Simulation summary

RPBE run on orthorhombic CsYCdSe₃ [Cmcm] finished: lattice constant a = 4.370 Å, b-axis lattice constant = 16.916 Å, c-axis length = 11.399 Å; vs measured: a = 4.239, b = 15.819, c = 11.064 Å (153 K, diffraction, on the paper's own axes)
PBE0 run on stannite Cu2ZnGeSe4 [I-42m] finished: lattice constant a = 5.589 Å, c-axis length = 11.293 Å; vs measured: a = 5.61, c = 11.047 Å (stannite, 300 K)